DFT results

r2SCAN gives YIrCoSi2 in I-4m2 an atomic volume of 15.5 Å3/atom.
PBEsol predicts that wurtzite CdO in P63mc (+4.5% biaxial strain in the (10-10) plane, other dimensions held) (remark: without LO-TO splitting) has a highest phonon wavenumber at q = 0 (without LO–TO splitting) of 394 cm-1. In experiments on unstrained CdO (rocksalt, Fm-3m), the highest zone-centre phonon is 262 cm⁻¹ (infrared measurements).
PBEsol predicts that YbMn2Sb2 in P-3m1 (remark: not the ground state) has a formation energy from the elements of -0.12 eV atom⁻¹.
r2SCAN gives Mg3Sc3Zn2Al in P-62m (in the Mg3Y3Zn2Al lattice) a room-temperature resistivity of 47.4 μΩ cm.
PBE0+SOC predicts that ZnSiO3 in Amm2 has a Debye temperature from elastic wave velocities of 514.4 K.
PBEsol predicts that SnSi3Ge4 in P-43m has an atomic volume of 22.9 Å3/atom.
r2SCAN+D3(BJ)-ATM predicts that RbSc2Br7 in Cmmm (remark: doubtful) has a hole conductivity effective mass (directional harmonic mean) of 1.509 m_0.
rSCAN predicts that Nb6NiAu in Pm-3 has an atomic volume of 17.0 Å3/atom.
SCAN gives RuAl5 in Pmmm an atomic volume of 14.8 Å3/atom.
r2SCAN predicts that TiAl in Pmma has a density of states N(E) averaged over approximately EF ± 0.4 eV of 0.867 states/eV per atom, a Drude plasma energy ħω_p averaged over directions of 3.692 eV and a ρ × λ (directional average) of 12.41 10⁻¹⁶ Ω m².
r2SCAN predicts that NbAu3 in R-3m (remark: doubtful: it relaxed to a cell whose proportions differ from the given one's by over 8%) has a density of states N(E) averaged over approximately EF ± 0.4 eV of 1.351 states/eV per atom and a Γ-point frequency of the computational cell's topmost phonon branch of 155.9 cm-1.
r2SCAN predicts that SrV2O6 in C2/m has an atomic volume of 15.3 Å3/atom. Measurements on SrV2O6 (Pnma) find a volume of 12.49 Å³/atom (diffraction).